Computed values

[r2SCAN+U] CaTi2O4-type MgCr2O4: elastic constant C33 = 385 GPa, elastic constant C44 = 134 GPa, elastic constant C66 = 119 GPa
[PBE0] EuMnO3 (Pnma): elastic constant C33 = 258 GPa, elastic constant C44 = 98.9 GPa, elastic constant C66 = 89.4 GPa
[PBE+D3] ZnCr2O4 (Fd-3m): elastic constant C33 = 254 GPa, elastic constant C44 = 71.5 GPa, elastic constant C66 = 71.5 GPa
[BEEF-vdW] BGO (Bi4Ge3O12): elastic constant C33 = 99.4 GPa, elastic constant C44 = 37.9 GPa, elastic constant C66 = 37.9 GPa; vs measured: C44 43.6 GPa (single crystal, 298 K)
[rev-vdW-DF2] dimorphite (As4S3) (Pnma): elastic constant C33 = 14.0 GPa, elastic constant C44 = 7.8 GPa, elastic constant C66 = 7.2 GPa
[r2SCAN+D4] rock-salt LiH: elastic constant C33 = 85.1 GPa, elastic constant C44 = 52.6 GPa, elastic constant C66 = 52.6 GPa; vs measured: C44 46.37 GPa (single crystal, 298 K, 7Li isotope, adiabatic)
[PBE+D3] sillenite-type Bi12SiO20: elastic constant C33 = 126 GPa, elastic constant C44 = 26.1 GPa, elastic constant C66 = 26.1 GPa; vs measured: C44 25 GPa (295 K, piezoelectric resonance)
[hybrid DFT (HSE06)] CaSnO3 (Pnma): elastic constant C33 = 271 GPa, elastic constant C44 = 82.5 GPa, elastic constant C66 = 100 GPa